Simulation summary

According to DFT-r2SCAN, MnCoH3 in Pm-3m, No. 221 has a largest atomic moment of 3.92 μB, a magnetisation of 0.00 T, a size of the spin polarisation at Fermi level of 0.0 % and a lead of parallel spins over the best other order of -93 meV per magnetic atom.
At the DFT-HSE06 level, Bi4Al3I13 in Cm, No. 8 shows a calculated least direct gap of 1.84 eV.
According to DFT-PBE, BaMo6Se6S2 in R-3 has a formation energy of -0.81 eV/atom.
At the DFT-r2SCAN level, K2MoF6 in I4/mmm, No. 139 shows a net magnetic moment of 0.00 μB/atom.
According to r²SCAN+U, NaWF4 in P2/c, No. 13 has a density of 5.65 g/cm³ and an energy above competing phases of 79 meV/atom.
According to r²SCAN+rVV10, K3CuFe2O5 in P1, No. 1 has a volume of 16.3 Å³/atom.
According to r²SCAN+rVV10, KNbO2S in P4mm has a volume of 18.1 Å³/atom.
At the r²SCAN+U+rVV10 level, K3Fe2Cl7F2 in Cm, No. 8 shows a density of 2.74 g/cm³.
At the r²SCAN+U level, NiFeF6 in Fm-3m, No. 225 shows a density of 3.49 g/cm³, an energy above competing phases of 56 meV/atom and a states at Fermi level of 0.14 per eV per atom.
At the DFT-r2SCAN level, bismuth oxyfluoride (BiOF) in Pnma, No. 62 shows a net magnetic moment of 0.00 μB/atom.
At the DFT-PBE level, GdIr4Sn2 in I4/mcm, No. 140 shows a largest atomic moment of 6.93 μB, a magnetisation of 0.59 T, a size of the spin polarisation at Fermi level of 1 % and a lead of parallel spins over the best other order of 0.0 meV per magnetic atom.
According to r²SCAN+rVV10, cesium zirconate (Cs2ZrO3) in Cmcm, No. 63 has a density of 5.27 g/cm³, an energy above competing phases of -82 meV/atom and a cohesive energy of 5.41 eV/atom. As measured, it has a density of 5.2 g/cm³ (orthorhombic, theoretical (X-ray) density).
At the r²SCAN+D4 level, LuCuSe2 in P21/c, No. 14 shows a density of 8.19 g/cm³. In the lab, LuCuSe2 (trigonal, P-3) shows a density of 7.35 g/cm³ (X-ray).
At the DFT-PBEsol level, Sr3CoN3 in P63/m, No. 176 shows a formation energy of -0.62 eV/atom.
At the DFT-r2SCAN level, W2CoB in Cmcm shows a net magnetic moment of 0.00 μB/atom.
At the r²SCAN with spin-orbit coupling level, TlAgSe in P4/nmm, No. 129 (temperature: 300, doping: 20) shows a conductivity mass with 10²⁰ electrons per cm³ at 300 K of 0.20 mₑ, a peak power factor with electrons at 300 K for 10 fs of 8.0 μW/(cm K²), a peak power factor with electrons at 300 K for 10 fs along the best axis of 9.0 μW/(cm K²), a conductivity mass with 10²⁰ holes per cm³ at 300 K of 0.56 mₑ, a peak power factor with holes at 300 K for 10 fs of 40.7 μW/(cm K²) and a peak power factor with holes at 300 K for 10 fs along the best axis of 56.0 μW/(cm K²).
According to DFT-PBE, CsAu3Se2 in P-3m1 has a volume of 34.5 Å³/atom. Experimentally, it has a volume of 29.64 Å³/atom (diffraction).
At the r²SCAN+U level, barium cobalt orthosilicate (BaCoSiO4) in Pm, No. 6 shows a formation energy of -2.69 eV/atom.
According to DFT-r2SCAN, Ba2Fe3O6Te in I4/mmm has a volume of 21.1 Å³/atom.
According to r²SCAN+U, Ca2CoO4 in P21/c has a formation energy of -2.29 eV/atom.
According to DFT-r2SCAN, sodium aurate (NaAuO2) in Pmmm, No. 47 has a net magnetic moment of 0.00 μB/atom.
At the HSE06, on r²SCAN's cells level, K2MgSn in Cmcm, No. 63 shows a HSE06 gap's slope with pressure of 165.0 meV per GPa.
According to DFT-r2SCAN, Mg5S3Cl4 in C2/m (no spin) has a volume of 20.5 Å³/atom.
At the DFT-PBE level, CaMgSi in P4/nmm shows a density of 2.18 g/cm³, a cohesive energy of 3.07 eV/atom and a states at Fermi level of 0.05 per eV per atom.
According to DFT-HSE06, PbLu2O4 in Cmcm, No. 63 has a calculated least direct gap of 3.57 eV.
According to r²SCAN+D4, AsSeS in P21/c, No. 14 has a formation energy of -0.07 eV/atom.
According to DFT-r2SCAN, Cs2HfSe3 in Cmcm has a density of 5.01 g/cm³ and a cohesive energy of 4.18 eV/atom.
At the DFT-r2SCAN level, NpCu2Ge2 in I4/mmm, No. 139 shows a largest atomic moment of 3.76 μB, a magnetisation of 0.00 T, a size of the spin polarisation at Fermi level of 0.0 % and a lead of parallel spins over the best other order of -149 meV per magnetic atom. Experiment gives it an ordered moment of 1.2 μB (ThCr2Si2 type, for Np).
According to DFT-r2SCAN, NbPS in Immm, No. 71 has a volume of 16.4 Å³/atom. Experimentally, NbPS (Immm) has a volume of 16.08 Å³/atom (diffraction).
According to DFT-r2SCAN, CsMnFeTe3 in Pmm2, No. 25 has a density of 5.00 g/cm³, an energy above competing phases of 127 meV/atom, a cohesive energy of 3.12 eV/atom and a states at Fermi level of 0.20 per eV per atom.
At the DFT-r2SCAN level, KCaPt4Si2 in P4/mmm shows a density of 8.49 g/cm³, a cohesive energy of 5.03 eV/atom and a states at Fermi level of 0.22 per eV per atom.
According to DFT-r2SCAN, Mn10O9 in P-4, No. 81 has a largest atomic moment of 3.83 μB, a magnetisation of 0.00 T and a lead of parallel spins over the best other order of -318 meV per magnetic atom.